Computed values

* MoWTaS6, selenium-for-sulfur substitution (Se(S)) (next to 1 Ta and 2 W) in a sheet, substitution level 1/30: GGA-PBEsol E_vac − EF 5.76 eV
* CoCd3SeS3 [Amm2]: GGA-PBE average volume per atom 24.8 Å³ per atom
* zinc-blende SiC, (1 1 0) surface, 6.2 Å thick hydrogen-passivated film: GGA-PBE E_vac − E_CBM 2.71 eV
* rhombohedral In2O3, neutral oxygen vacancy (V(O)), 30-site supercell: GGA-PBE mean outward displacement of first-shell atoms from the defect site -0.061 Å, largest host-atom relaxation distance 0.225 Å
* α-SnS, (0 1 0) surface, t_film = 4.0 Å: GGA-PBEsol E_vac − E_CBM 3.97 eV; vs expt.: SnS (Pnma): electron affinity = 3.65 eV (single crystal, 300 K, XPS and IPES)
* NaHFCl [R3m], (11-20) surface, t_film = 6.1 Å: r²SCAN calculated direct gap Eg,dir 5.637 eV
* zincite (ZnO), (10-10) surface, t_film = 8.4 Å: PBE+D3(BJ) ionization energy 5.78 eV; vs expt.: ionisation energy = 7.82 eV ((10-10) face)
* Mo2Nb2CN3 [P3m1], neutral carbon antisite on the nitrogen site (C(N)) (site 2 of 3), 32-atom simulation cell, with respect to the elemental phases: GGA-PBEsol formation energy E_f 1.48 eV
* PtZrSi [Pnma], (0 1 0) surface, t_film = 3.9 Å: GGA-PBEsol E_vac − EF 4.36 eV
* BiSbSeTe2 [R3m], sheet, 1 layer: r²SCAN+rVV10 (remark: doubtful: it includes the strain energy of another functional's geometry) ΔEf -0.16 eV/atom
* rutile VO2 [P42/mnm]: GGA-PBE average volume per atom 10.0 Å³ per atom; vs expt.: volume = 9.77 Å³/atom (diffraction)
* Ti, (0001) film, about 14 Å thick, with Co for the outermost Ti: GGA-PBE net spin moment 0.38 Bohr magnetons per atom
* RuTaN [P4/nmm]: r²SCAN mean density of states in a window of roughly ±0.4 eV centred on EF 0.573 states/eV per atom
* wurtzite AlP [P63mc], (10-10) surface, 16.7 Å film: LDA ionization energy 5.78 eV
* MoSTe [P-3m1], neutral tellurium vacancy (V(Te)), -0.8% biaxial strain in the (0001) plane of the ordered structure, 24-atom supercell: PBE+D3(BJ) (remark: doubtful) net spin magnetic moment per cell 0.124 Bohr magnetons, largest local magnetic moment (spin contribution) 0.039 Bohr magnetons
* epsilon-InSe [P-6m2], two-dimensional crystal, 2 ML: HSE06@PBE E_vac − E_CBM 4.38 eV; vs expt.: InSe (layered, R3m): electron affinity = 4.45 eV (few layers)
* NaAgCo2O4 [C2/m]: PET-MAD-S 1.6 (machine-learned potential) average volume per atom 9.9 Å³ per atom
* monoclinic ZrO2 [P21/c], (001) surface, 5.3 Å film: HSE06@PBE ionization energy 8.28 eV
* InGaAlN3 [P3m1]: PET-OMAD-S (machine-learned potential) (remark: without LO-TO splitting) highest optical phonon frequency at Γ 750 cm-1
* dhcp Ag, (0001) surface, t_film = 11.8 Å: GGA-PBEsol average nearest-neighbour interatomic distance 2.852 Å, z_max − z_min of the slab's atomic positions 9.415 Å, minimum atomic pair distance r_min 2.852 Å
* face-centered cubic Li, (1 1 0) surface, t_film = 7.6 Å: LDA mean density of states in a window of roughly ±0.2 eV centred on EF 0.489 states/eV per atom
* VTlO3 [Pbcm], (0 1 0) surface, t_film = 21.9 Å: PBE+U ionization energy 6.68 eV
* AgLiF2 [Pmn21], (1 1 0) surface, t_film = 8.5 Å: SCAN (remark: doubtful: it includes the strain energy of another functional's geometry) surface energy σ 0.30 J/m2
* yuanjiangite (SnAu), (10-10) surface, t_film = 15.3 Å: r²SCAN+D3(BJ)-ATM (remark: doubtful: it includes the strain energy of another functional's geometry) surface energy σ 0.73 J/m2
* Hf2Ta3C5 [C2/m]: r²SCAN mean density of states in a window of roughly ±0.4 eV centred on EF 0.244 states/eV per atom
* SnSiO4 [P2]: GGA-PBE ΔEf -2.03 eV/atom
* rock-salt SnAs: r²SCAN mean density of states in a window of roughly ±0.4 eV centred on EF 0.334 states/eV per atom
* Al2CS [R3m], (11-20) surface, t_film = 5.2 Å: GGA-PBEsol (remark: doubtful: the gap is so narrow that the bands may be crossed or inverted) calculated VBM–CBM gap 0.04 eV
* AlInCu2O4 [P-3m1], neutral copper vacancy (V(Cu)), 32-atom simulation cell, with respect to the elemental phases: TPSS (remark: doubtful: it includes the strain energy of another functional's geometry) formation energy E_f 1.09 eV
* CdTi [P4/nmm], (1 0 0) surface, t_film = 7.2 Å: r²SCAN (remark: doubtful: it includes the strain energy of another functional's geometry) surface energy σ 1.57 J/m2
* Pt5Pd3Se8 [P1]: GGA-PBEsol E_mix (ref. PdSe and PtSe, both P42/m) -3.260 meV per atom
* hcp Ir, (0001) surface, t_film = 11.1 Å: vdW-DF-C09 mean density of states in a window of roughly ±0.2 eV centred on EF 1.123 states/eV per atom